According to PET-OMat-S (machine-learned potential), hexagonal NiMnP [P6̄2m] (+0.8% biaxial strain in the (0001) plane) has a volume per atom of 11.4 Å^3/atom.

At the r2SCAN level, AgScO2 [P3m1] shows an E_f of -2.10 eV per atom.

According to HSE06@PBE, monoclinic ordered Sn₀.₂₅Ge₀.₇₅Se [Pm] (+3.38% shear strain between [010] and [001]) has a calculated E_gap of 1.07 eV.

At the HSE06@PBE level, rhombohedral Zr₃Ge₃N₈ [R3] shows a calculated E_gap of 2.26 eV.

According to vdW-DF-C09, Ga5As4Sb [R3m] (-1% biaxial strain in the (10-10) plane) has a volume per atom of 24.2 Å^3/atom.

According to revPBE+D3(BJ), trigonal Al₂InNP₂ [P3m1] has a lowest zone-centre optic mode frequency (negative when imaginary) of 54.37 cm-1.

At the PET-MAD-S 1.6 (machine-learned potential) level, monoclinic Ga₆AsSb₅ [Cm] (remark: without LO-TO splitting) shows a maximum zone-center phonon frequency (no LO-TO splitting) of 238 cm-1.

According to PET-OMat-S+D3(BJ) (machine-learned potential), monoclinic AlCuCl₄ [P2/m] (-2.4% uniaxial strain along [100]) has a volume per atom of 20.1 Å^3/atom. In the lab, unstrained AlCuCl4 (Pna21) shows a volume of 25.06 Å³/atom (293 K, diffraction).

At the r2SCAN level, RuNiCuAl [P4mm] shows a density of states within about 0.2 eV of the Fermi energy of 0.936 states/eV per atom and a mean Fermi speed of 2.723 10⁵ m/s.

At the PBE+D3 level, rhombohedral ordered CdS₀.₈Se₀.₂ [R3m] (+1.6% biaxial strain in the (10-10) plane, other dimensions held) shows a reciprocal of the direction-averaged inverse hole effective mass of 0.317 m_0.

At the r2SCAN level, orthorhombic TiTaSi₄ [Amm2] (on the lattice of ZrTiSi4) shows a density of states within about 0.2 eV of the Fermi energy of 0.438 states/eV per atom.

According to LDA, tetragonal CaRb₂H₂Cl₂ [P4/mmm] (remark: doubtful) has a reciprocal of the direction-averaged inverse hole effective mass of 1.808 m_0.